Computed values

According to r2SCAN+U, CaCu3SnTc3O12 (P21/m) has a net magnetization after relaxing the spin orientations of 0.10 T and a m_net per magnetic atom (spins free to rotate) of 0.29 Bohr magnetons.
At the r2SCAN meta-GGA level, CoIrP (Pnma) shows a V/N of 13 Å^3/atom.
At the r2SCAN+U level, BaLaMn₂O₅ (P4/nmm) shows a largest local moment of 3.85 Bohr magnetons, a saturation magnetisation μ_0M_s of 0.00 T, a magnitude of the spin polarization at the Fermi level of 0.00 % and a FM stabilisation energy against the most favourable competing order of -78 meV per magnetic atom.
At the r2SCAN meta-GGA level, SrZrO3 (Imma) shows a bulk modulus of 160 GPa. When SrZrO3 (Pnma) is measured, the bulk modulus is 157 GPa (powder, quoted from McKnight et al. and Knight and Bull).
According to r2SCAN meta-GGA, Cu₄O (Imma) has a density of 8.16 g cm⁻³, a decomposition energy (negative if stable) of 41 meV atom⁻¹, a cohesive energy of the solid of 3.95 eV/atom and an electronic density of states at the Fermi level N(EF) of 0.22 per eV per atom.
At the r2SCAN meta-GGA level, Li₂Al₃AsS₄ (I4̄m2) shows a formation energy of -1.3 eV/atom.
According to r2SCAN+U, MgFeSb₄O₁₂ (Cmmm) has a shear modulus μ of 103 GPa and a modulus of elasticity of 261 GPa.
According to optB86b-vdW, Co₂RhZn₂ (I4/mmm) has a calculated energy gap of 0.0 eV.
At the HSE06 hybrid DFT level, Lu₆MgSnO₁₂ (R3̄) shows a formation energy of -3.2 eV/atom.
According to r2SCAN+rVV10, LiAlHO (P3) has a formation energy of -1.6 eV/atom.
At the r2SCAN meta-GGA level, the (001) surface of RuSb (Pnma) shows a surface formation energy of 1.5 J/m^2.
At the r2SCAN meta-GGA level, BaCoTe3 (P63/mmc) shows a density of 6.35 g cm⁻³, a decomposition energy (negative if stable) of 239 meV atom⁻¹, a cohesive energy of the solid of 3.42 eV/atom and an electronic density of states at the Fermi level N(EF) of 0.43 per eV per atom.
According to r2SCAN+rVV10, C4P2F12 (P-1) has a lattice energy UL of 80.6 kJ/mol.
At the r2SCAN+rVV10 level, KPO₃ (Pbcm) shows a bulk modulus of 45 GPa.
According to r2SCAN meta-GGA, MgTiNb2 (Pm) has a formation energy of 0.0 eV/atom.
According to r2SCAN meta-GGA, Zn₅Cr₂N₇ (Cc) has a shear modulus μ of 67 GPa and a modulus of elasticity of 177 GPa.
At the r2SCAN meta-GGA level, Ho₂OsAl₃ (P6₃/mmc) shows a shear modulus μ of 74 GPa and a modulus of elasticity of 183 GPa.
At the r2SCAN meta-GGA level, Ga₅RuO₄ (P2₁/m) shows a calculated energy gap of 0.0 eV.
At the r2SCAN+rVV10 level, CsGa₃Te₈Cl₁₂ (Pm) shows a formation energy of -1.0 eV/atom.
According to r2SCAN+rVV10, As₂TeS₂ (P1̄) has a formation energy of -0.1 eV/atom.
At the r2SCAN meta-GGA level, Ag₃HSe₂O₈ (P1̄) shows a net spin moment of 0.0 μB per atom.
According to r2SCAN meta-GGA, Ba₂CaRuSb₃ (P2₁/m) has a net spin moment of 0.0 μB per atom.
According to r2SCAN+rVV10, B₅AsN₄ (P2₁) has a V/N of 10 Å^3/atom.
At the r2SCAN+rVV10 level, LaAg₃Sb₂ (P4/nmm) shows a formation energy of -0.6 eV/atom.